DFT results

crystal; symmetry; system; method; remark; result; lab value
Mg3Zn3S2Se4; Cm; -; GGA-PBEsol; -; "harmonic mean of the directional hole effective masses 0.466 m_e; GH 20.84 GPa; Young's modulus E in the Hill approximation 55.91 GPa; Poisson's ratio (Voigt–Reuss–Hill average) 0.341; longitudinal sound speed in the polycrystalline material 4.713 km s⁻¹"; -
rhombohedral Ca2Co3Cu; No. 166; -; GGA-PBEsol; -; "density of states within about 0.2 eV of the Fermi energy 0.778 states/eV per atom; DOS spin polarization near EF -42.24 %; GH 45.24 GPa; Young's modulus E in the Hill approximation 117.1 GPa; C11 168.2 GPa; C12 79.93 GPa"; -
orthorhombic Mg2O6Sn3Zn; No. 42; -; r²SCAN; doubtful; harmonic mean of the directional hole effective masses 0.831 m_e; -
orthorhombic CaHf2MgO6; No. 44; -; HSE06; -; effective mass of electrons 0.60 m_e; -
monoclinic C2Cl4S2; No. 14; at a pressure of 3 GPa; GW (G0W0 from HSE06); -; calculated energy gap 5.36 eV; -
h-BN; -; uniaxial [11-20] strain of +0.5%; EV93; -; calculated smallest valence-to-conduction band gap at the same k-point 4.861 eV; BN (hexagonal layered, P63/mmc): smallest direct gap = 6.36 eV (film, 300 K, photocurrent excitation spectroscopy)
m-HfO2; -; uniaxial [001] strain of +1%; HSE06; -; calculated energy gap 5.68 eV; unstrained HfO2 (monoclinic, P21/c): band gap = 5.7 eV
ScCu5; F-43m; -; vdW-DF3-opt2; -; atomic volume 13.1 Å³ per atom; -